r²SCAN predicts that Hf2Bi2Rb4O9 in R-3m, no. 166 has a net magnetic moment of 0.00 μB/atom.
HSE predicts that K5H(CN2)2 in P4/ncc, no. 130 has a theoretical band gap of 5.28 eV.
r2SCAN+rVV10 predicts that Cs2GeCl4 (0 1 0) in P2_12_12, no. 18 (another termination) has a surface energy of 0.17 J/m2.
r2SCAN+rVV10 gives ordered CdTe0.75Se0.25 in P-43m, no. 215 a density of 5.74 g/cm³, an energy above competing phases of 11 meV/atom and a cohesive energy of 2.50 eV/atom.
r²SCAN predicts that Ni2RuIn6Te in Fmm2 has a net magnetic moment of 0.00 μB/atom.
r2SCAN+rVV10 predicts that Ac4Si3 in I-43d, no. 220 has a theoretical band gap of 0.00 eV.
GGA-PBEsol gives Hf2TiTa2OsAu2 in Pmma a volume of 17.4 Å³/atom.
r²SCAN gives Ga2CuAgO4 (20-21) in P-6m2, no. 187 (remark: may be polar) a surface energy of 1.07 J/m2.
r²SCAN gives the (001) surface of Ti2RuAg2 in I4/mmm a surface energy of 0.96 J/m2.
r²SCAN gives PbNi4Ta in P4/nmm, no. 129 a volume of 15.3 Å³/atom.
HSE predicts that Ga6In8O21 in P6_3/m, no. 176 has a theoretical band gap of 3.14 eV.
r²SCAN gives Sn3Na2O7 in P-1, no. 2 a shear modulus of 33 GPa and a Young's modulus of 86 GPa.
the study of a defect (r2SCAN, against HSE06's band edges) gives a H(i) center in langasite-type TaAl3Ca3Si2O14 a defect's formation energy in mid-gap, under the growth that favours it of 0.72 eV.
r²SCAN predicts that Li4CaCr3O12 in I-4 has a density of 2.65 g/cm³, an energy above competing phases of 80 meV/atom and a cohesive energy of 4.83 eV/atom.
r2SCAN+rVV10 predicts that SnIn2CdN4 in Pc, no. 7 has a density of 6.94 g/cm³, an energy above competing phases of 43 meV/atom and a cohesive energy of 3.69 eV/atom.
r2SCAN+rVV10 predicts that Ba2O10 in C2/m, no. 12 (remark: the magnetic order is undecided) has a largest atomic moment of 0.52 μB, a magnetisation of 0.38 T, a size of the spin polarisation at Fermi level of 100 % and a lead of parallel spins over the best other order of 3 meV per magnetic atom.
optB86b-vdW predicts that Sr2BaAs2S6 in Cc, no. 9 has a net magnetic moment of 0.00 μB/atom.
r²SCAN predicts that Hf3Ba8Sb4O24 in Pm-3m, no. 221 has a bulk modulus of 141 GPa.
r²SCAN predicts that TaZr3N4 in Cmmm, no. 65 has a density of 9.10 g/cm³, a cohesive energy of 7.23 eV/atom and a states at Fermi level of 0.355 per eV per atom.
r2SCAN+rVV10 gives InLaSb in C2/m, no. 12 (nonmagnetic calculation) a theoretical band gap of 0.00 eV.
When Ti0.5Al0.5N (alloy) is measured, the Young's modulus is 450 GPa (film, sputtered coating, approximate value, residual stress -1.5 GPa). r²SCAN gives TiAlN2 in R-3m, no. 166 a shear modulus of 209 GPa and a Young's modulus of 502 GPa.
r²SCAN predicts that AuCuO2 in R-3m, no. 166 has a volume of 11.7 Å³/atom.
Experiment gives AlAu (β) a formation enthalpy of -77.4 kJ/mol. r²SCAN gives AlAu in Pnma, no. 62 a formation energy of -0.41 eV/atom.
Experiment gives TiO2 (rutile, P42/mnm) a mean surface energy of 2.2 J/m² (anhydrous surface). r²SCAN gives TiO2 (1 1 -1) in C2/m, no. 12 a surface energy of 0.96 J/m2.
r²SCAN predicts that ScHfN2 in P-3m1 has a volume of 11.9 Å³/atom.
r²SCAN gives ReB4 in P63/mmc a net magnetic moment of 0.00 μB/atom.
r²SCAN predicts that Pt4SnSi3 in P21 has a formation energy of -0.62 eV/atom.
rev-vdW-DF2 predicts that Tl2CaSe2 in R-3m has a density of 6.66 g/cm³ and an energy above competing phases of 15 meV/atom.
In the lab, NbS2 (3-layer polytype, R3m) shows a bulk modulus of 57 GPa (powder X-ray diffraction in a diamond anvil cell to 14 GPa). r2SCAN+D4 predicts that 1T-NbS2 in P-3m1 has a bulk modulus of 43 GPa.
r²SCAN predicts that Zr3Hf4BiO16 in P1, no. 1 has a formation energy of -3.40 eV/atom.
learned potential, on a structure that it relaxed and DFT didn't predicts that Nb2CsO4 (1 0 0) in Pmmn, no. 59 (slab: large) has an adsorption energy of CO by a learned potential, on a structure that it relaxed and DFT didn't of -0.34 eV.
band alignment in G0W0 (on r2SCAN's bands) predicts that In4Ga8O23As2 (0001) in P321, no. 150 has an ionisation energy by G0W0 of 11.09 eV and an electron affinity by G0W0 at the most stable face of 7.60 eV.